Computed values

r²SCAN+rVV10 run on Zr2CuGe4 [Cmcm] finished: magnetic moment per atom = 0.00 μB/atom
r2SCAN run on trigonal intermetallic Ta3W2Os [P-3m1] finished: magnetic moment per atom = 0.00 μB/atom
r2SCAN run on cubic intermetallic Au2HfIn [Fm-3m] finished: D_calc = 14.99 g/cm³, cohesive energy of the solid = 4.35 eV/atom, N(EF) = 0.27 per eV per atom
r²SCANh run on trigonal Pb3Zn3(TeO6)(PO4)2 [P321] finished: atomic volume = 13.7 A^3/atom; vs experimental value: volume = 13.74 Å³/atom (293 K, diffraction)
HSE06 run on tetragonal lithium calcium germanate [I-42m] finished: theoretical direct band gap = 6.23 eV, bandgap calculated with spin–orbit coupling (SOC) = 6.17 eV
r2SCAN run on monoclinic K2LiBO3 [C2] finished: rigidity modulus = 20 GPa, Young's modulus E = 53 GPa
r²SCAN+rVV10 run on monoclinic SrZrSi2O7 [P21/c] finished: rigidity modulus = 54 GPa, Young's modulus E = 138 GPa
HSE06 run on monoclinic lithium strontium bromide Li2SrBr4 [C2/m] finished: theoretical E_gap = 5.79 eV
r2SCAN run on monoclinic lithium palladium oxide Li2PdO3 [C2/m] finished: magnetic moment per atom = 0.00 μB/atom
r²SCAN+rVV10 run on tetragonal AgCuZnSnTe4 [I-4], (110) surface plane finished: surface energy σ = 0.49 J/m^2
strained cells' levels (r²SCAN, without spin-orbit coupling) run on monoclinic magnesium mercury selenide Mg2HgSe3 [Cc] finished: hole deformation potential = 1.6 eV
r2SCAN run on Mo3Fe3C [Fd-3m] finished: D_calc = 8.87 g/cm³, signed distance to the hull of all other phases (positive above) = 56 meV atom⁻¹, cohesive energy of the solid = 5.49 eV/atom, N(EF) = 0.79 per eV per atom
r2SCAN run on tetragonal samarium magnesium manganese silicide Sm3MgMn4Si4 [P4mm] (remark: 4f moments left out) finished: magnetic moment per atom = 0.00 μB/atom
r2SCAN run on trigonal intermetallic Sc3PtZn2 [P-3m1] finished: atomic volume = 18.1 A^3/atom
r²SCAN+rVV10 run on MgCdSn2P4 [I-4], (114) surface finished: surface energy σ = 0.96 J/m^2
r2SCAN run on monoclinic barium strontium zirconium selenide BaSr3Zr4Se12 [Pm] finished: heat of formation = -1.90 eV/atom